Computed values

crystal  space group  case  method  remark  result  observed
KCdCO3Cl  P-6m2  -  r2SCAN meta-GGA  -  volume per atom 16.4 Å³/atom  -
BaLuLiS2Te  Cmcm  -  r2SCAN meta-GGA  -  m_e* 0.49 m_e  -
PbH3BrClF  Pnma  under 1 GPa  rVV10  without LO-TO splitting  ω_max(Γ) 1840 cm^-1  -
HfVAl2N2  Amm2  -  HSE06 hybrid DFT  -  calculated energy band gap 0.00 eV  -
Mg7Sn  Fm-3m  (001)-plane biaxial strain: +3%, cell clamped out of plane  r2SCAN meta-GGA  -  average nearest-neighbor distance ⟨d_NN⟩ 3.215 Å; shortest bond length from Mg to its first coordination sphere 3.215 Å; maximum first-shell Mg–neighbour separation r_max 3.262 Å  -
V4Mo3Ru2  P-3m1  under 8 GPa  r2SCAN meta-GGA  -  change in cell volume -2.873 %  -
HfMnIrGe  F-43m  -  HISS  without LO-TO splitting  ω_max(Γ) 258 cm^-1  -
SbPOCl8  Pnma  -  rev-vdW-DF2  -  volume per atom 26.5 Å³/atom  volume = 26.86 Å³/atom (diffraction)